Calculations on Ru₂PAs (space group Pmc2₁, #26) with DFT (PBE) yield a mean atomic volume of 14.7 A^3/atom. With DFT (PBEsol), we obtain for Al4AsP3O16 (space group I-4) a mean atomic volume of 15.8 A^3/atom. Calculations on ZnTe with r2SCAN meta-GGA yield a mean atomic volume of 28.5 A^3/atom. When it is measured, the volume is 28.22 Å³/atom (diffraction). With MACE-MPA-0+D3(BJ) (machine-learned potential), we obtain for SnHf₂SiO₈ (space group I-4m2, #119) a mean atomic volume of 12.1 A^3/atom. Calculations on ScGaO₃ (space group C2/m, #12) with DFT (PBE) yield a mean atomic volume of 12.1 A^3/atom. With PET-OMAD-S (machine-learned potential), we obtain for BiBa3N (space group P63/mmc) a mean atomic volume of 33.4 A^3/atom. Calculations on Ti₂PbBaO₆ (space group I4mm, #107) with SevenNet-l3i5 (machine-learned potential) yield a mean atomic volume of 14.4 A^3/atom. Calculations on BiSb3Se6 (space group Cm) with r²SCAN+D3(BJ) yield a mean atomic volume of 27.6 A^3/atom.